{"compound": "Hf2Ti2VSe10", "system": "As substituting for Se (next to 1 Hf and 2 Ti) in a sheet, 5% As", "method": "HSE06", "remark": "doubtful: the cells may differ in a second way, such as a distortion that only some of them made, so their differences needn't come from the stated change", "spin polarisation near the Fermi level [%]": -2.46, "net magnetic moment of the simulation cell (spin only) [Bohr magnetons]": 2.493, "maximum local spin moment [Bohr magnetons]": 1.776}
{"compound": "ZrNbNiP", "space_group": "#11", "system": "neutral Ni-on-Zr antisite defect, 32-atom cell, from the pure elements", "method": "PBEsol", "formation enthalpy [eV]": 2.67}
{"compound": "Rh5Cu", "space_group": "#12", "method": "HISS", "calculated band gap [eV]": 0.00}
{"compound": "PtTe2", "space_group": "#186", "system": "two-dimensional structure, 2 layers", "expt.": "PtTe2 (1T monolayer, P-3m1): band gap 0.51 eV (monolayer, film, scanning tunneling spectroscopy)", "method": "r2SCAN+rVV10", "calculated band gap [eV]": 0.00}
{"compound": "(001)-oriented InAs surface", "space_group": "#136", "system": "4.3 Å film", "expt.": "InAs (F-43m): surface energy 0.43 J/m² (single crystal, (110) face, indentation)", "method": "HSE06", "surface energy γ [J m-2]": 0.44}
{"compound": "(100)-oriented NaMg2AlS4 surface", "space_group": "#121", "system": "9.0 Å film", "method": "HSE06", "surface energy γ [J m-2]": 0.77}
{"compound": "(111)-oriented Cs2BiF6 surface", "space_group": "#225", "system": "16.1 Å film", "method": "LDA", "calculated band gap [eV]": 0.00}
{"compound": "Mg2Cd5Te7", "space_group": "#160", "system": "Sb atom occupying a Te lattice site (site 6 of 7), 1 in 21", "method": "PBEsol", "remark": "doubtful: the moment doesn't fit the electron count, so bands are partly filled on this k-mesh", "net magnetic moment of the simulation cell (spin only) [Bohr magnetons]": 0.541, "maximum local spin moment [Bohr magnetons]": 0.089}
{"compound": "(010)-oriented Co3PdNi surface", "space_group": "#63", "system": "11.2 Å film", "method": "MS-B86bl", "WF [eV]": 4.28}
{"compound": "chalcopyrite CuGaTe2", "space_group": "#122", "method": "PBEsol", "atomic volume [A^3/atom]": 26.8}
{"compound": "RuAl2", "space_group": "#70", "expt.": "band gap 0.3 eV (polycrystal, 95% dense, Arrhenius fit of resistivity above 500 K)", "method": "HSE06", "calculated band gap [eV]": 0.59}
{"compound": "(110)-oriented PbZrF6 surface", "space_group": "#67", "system": "6.2 Å film", "method": "PBEsol", "valence band maximum below the vacuum level [eV]": 8.13}
{"compound": "(100)-oriented TiNi2Al5 surface", "space_group": "#139", "system": "9.8 Å film", "method": "SG4", "density of states within about 0.2 eV of the Fermi energy [states/eV per atom]": 0.480}
{"compound": "ordered Sn0.5Ge0.5S0.75Se1.25", "space_group": "#6", "method": "rVV10", "atomic volume [A^3/atom]": 24.3}
{"compound": "(11-20)-oriented Mg2YPd4Al surface", "space_group": "#166", "system": "11.3 Å film", "method": "r2SCAN", "mean distance to the closest neighbouring atom [Å]": 2.645, "vertical distance between the film's topmost and bottommost nuclei [Å]": 9.352, "closest atom–atom distance [Å]": 2.565}
{"compound": "rhombohedral BiAlO3", "space_group": "R3c", "system": "Pt substituting for Al, 1 in 8", "method": "PET-OMat-S (machine-learned potential)", "energy of substitution [eV]": 7.92}